DFT results

With MS0, we obtain for trigonal Mg2LaAs2 [P-3m1, No. 164] a density of states within about 0.2 eV of the Fermi level of 0.350 states/eV per atom. With r2SCAN, we obtain for a (100)-oriented tetragonal Cs2TcBr4I2 surface [I4/mmm, No. 139] (d_slab = 15.5 Å) a surface energy of 0.12 J/m². With PBEsol, we obtain for monoclinic MnPd5 [C2/m, No. 12] (remark: not the ground state) a bulk modulus of 186 GPa. With r²SCAN+rVV10, we obtain for the (11-20) surface of Y2Ni2Te [P-6m2] (4.0 Å film) a surface energy of 1.32 J/m². With rev-vdW-DF2, we obtain for Hg replacing Al (next to 3 Ir, 2 Ni and 3 Rh) in trigonal IrRhNiAl3 [P3m1, No. 156] (1 in every 18 substituted) (remark: doubtful: it includes the strain energy of another functional's geometry) a substitution energy of 2.98 eV. Calculations on Hf replacing Y in orthorhombic YIr2Si2 [Cmme, No. 67] (1 in every 6 substituted) with PET-MAD-S 1.6 (machine-learned potential) yield a substitution energy of 1.18 eV. Calculations on Ni replacing Pd in tetragonal PtPdCu6 [P4/mmm, No. 123] (1 in every 4 substituted) with r2SCAN yield a substitution energy of 0.66 eV. Calculations on a (10-10)-oriented hexagonal Ca3ZnAl3Ge2 surface [P-62m, No. 189] (d_slab = 12.1 Å) with HSE06 (remark: doubtful: it includes the strain energy of another functional's geometry) yield a surface energy of 0.90 J/m². With r2SCAN, we obtain for rhombohedral BaNiSe2O8 [R-3, No. 148] a largest spin moment on one atom of 1.714 μB. With HSE06, we obtain for a (11-20)-oriented hexagonal magnesia surface [P63mc, No. 186] (d_slab = 8.1 Å) a mean distance to the nearest neighbour of 1.925 Å, a distance between the film's outermost nuclei of 6.423 Å and a shortest distance between two atoms of 1.876 Å. Calculations on Te replacing Ge in orthorhombic GeCu2O4 [Fddd, No. 70] (1 in every 4 substituted) with r2SCAN (remark: not the ground state) yield a density of states within about 0.4 eV of the Fermi level of 0.089 states/eV per atom, a spin polarisation near the Fermi level of -33.46 %, a net spin moment of the cell of 8 μB and a largest spin moment on one atom of 0.688 μB. Calculations on Au replacing Ta in AlB2-type tantalum diboride (1 in every 24 substituted) with HSE06 yield a substitution energy of 5.44 eV. With HSE06, we obtain for the (100) surface of HfTa4C5 [I4/m] (10.6 Å film) (remark: doubtful) a work function of 3.71 eV. With HSE06, we obtain for a (010)-oriented monoclinic IrSbAs surface [P21/c, No. 14] (d_slab = 9.5 Å) a calculated band gap of 0.00 eV. When bulk IrSbAs (phase not stated) is measured, the band gap is 0.4 eV (ceramic, approximate thermal gap, sintered sample, data up to 800 K, resistivity versus temperature). Calculations on monoclinic Sc3Zn7Ga2 [C2/m, No. 12] with r2SCAN yield a density of states within about 0.4 eV of the Fermi level of 0.572 states/eV per atom. With LDA, we obtain for Zn replacing Ge in orthorhombic magnesium germanium nitride (1 in every 8 substituted) a calculated widest gap near the Fermi level of 2.409 eV and a calculated gap between filled and empty levels of 0.000 eV. In the lab, MgGeN2 (Pna21) shows a band gap of 4.28 eV (film, optical transmittance).